Simulation summary

| Crystal | Symmetry | System | Theory | Volume [Å³ per atom] | experiment |
|---|---|---|---|---|---|
| MoRu2Al | Fm-3m | - | DFT-PBE | 14.4 | - |
| HfTi$_2$MoN$_4$ (hafnium titanium molybdenum nitride) | P3m1 | at 3 GPa | DFT-PBE | 10.2 | - |
| PdNiSi$_2$ (palladium nickel silicide) | Pmn2$_1$ | +1% biaxial strain in the (010) plane | PET-MAD-S 1.6 (machine-learned potential) | 13.6 | - |
| Lu$_2$MnS$_4$ (lutetium manganese sulfide) | Fd$\bar{3}$m | +1% uniaxial strain along [110] | DFT-PBEsol | 22.2 | unstrained Lu2MnS4 (Fd-3m): volume = 23.26 Å³/atom (diffraction) |
| ReO3-type aluminum fluoride | - | -3% biaxial strain in the (001) plane | DFT (LDA) | 10.8 | unstrained AlF3 (R-3c): volume = 10.92 Å³/atom (diffraction) |
| In$_3$GaO$_6$ (indium gallium oxide) | R3 | - | PET-MAD-S 1.6 (machine-learned potential) | 11.9 | - |
| rutile (titanium dioxide) | - | -2% biaxial strain in the (001) plane | Buckingham (force field) | 9.9 | unstrained TiO2 (P42/mnm): volume = 10.41 Å³/atom (diffraction) |
| InGa$_2$N$_3$ (indium gallium nitride) | Cm | Cm order with 50% unlike pairs | GFN1-xTB (tight binding) | 14.2 | - |
| AlGa$_2$BAs$_4$ | Pm | at 3 GPa | DFT-PBE | 20.3 | - |
| SiGe | P3m1 | -0.5% uniaxial strain along [1-100] | Tersoff (force field) | 21.2 | - |
| B2 GaNi | - | - | DFT-PBEsol | 12.0 | volume = 12.02 Å³/atom (diffraction) |
| tetragonal barium titanate | P4mm | -1% uniaxial strain along [100] | DFT (r2SCAN) | 13.0 | unstrained BaTiO3 (P4mm): volume = 12.85 Å³/atom (diffraction) |
| Al$_8$Te$_2$Se$_5$S | P3m1 | - | PBE+D3(BJ) | 25.6 | - |
| lanthanum aluminate | P3m1 | - | MACE-MPA-0+D3(BJ) (machine-learned potential) | 13.1 | LaAlO3 (Pm-3m): volume = 11.08 Å³/atom (diffraction) |
| rock-salt LaAs | Fm-3m | -1.5% biaxial strain in the (110) plane | DFT-PBE | 29.1 | unstrained LaAs (Fm-3m): volume = 28.72 Å³/atom (diffraction) |
| intermetallic Co$_2$PtPd | Cmmm | +2% uniaxial strain along [001] | EAM (force field) | 13.0 | - |
| ScGaAlN$_3$ (scandium gallium aluminum nitride) | Cc | - | vdW-DF2 | 12.9 | - |
| SnSi3C2Ge2 | Cm | - | PET-OMAD-S (machine-learned potential) | 15.8 | - |
| hieratite (potassium hexafluorosilicate) | - | - | PET-OMat-S (machine-learned potential) | 15.6 | volume = 14.47 Å³/atom (diffraction) |
| SnPtS3Se | Ima2 | - | DFT (r2SCAN) | 23.1 | - |
| Pt$_2$NBr | P$\bar{4}$m2 | - | DFT-PBEsol | 16.2 | - |
| Heusler InAg$_2$Li | - | - | DFT-PBE | 18.4 | volume = 17.72 Å³/atom (diffraction) |
| SnCdSeTe | P4/mmm | - | DFT-PBE | 28.0 | - |
| PbGe2SiO8 | Pmmm | - | DFT (r2SCAN) | 10.2 | - |
| Fe$_2$In$_2$CSe | P4mm | +1.6% biaxial strain in the (001) plane | PET-OMat-S (machine-learned potential) | 18.5 | - |
| rock-salt scandium antimonide | Fm$\bar{3}$m | - | DFT-PBE | 25.6 | volume = 25.14 Å³/atom (diffraction) |
| intermetallic Cu$_3$Zn$_2$ | R$\bar{3}$m | - | DFT-PBE | 13.0 | - |
| BaSrHfNbO6 | P42/mmc | - | MACE-MPA-0 (machine-learned potential) | 14.3 | - |
| lithium cuprate | Imm2 | - | SevenNet-0 (machine-learned potential) | 10.7 | Li2CuO2 (Immm): volume = 9.62 Å³/atom (diffraction) |
| Sc$_2$InAlN$_4$ (scandium indium aluminum nitride) | Pmmm | at 5 GPa | DFT-PBEsol | 10.6 | - |
| PbSrTi$_2$O$_6$ (lead strontium titanium oxide) | P4/mmm | - | DFT-PBEsol | 11.9 | - |
| Cu$_2$CdSnO$_4$ (copper cadmium tin oxide) | P$\bar{3}$m1 | at 5 GPa | SevenNet-l3i5 (machine-learned potential) | 14.4 | - |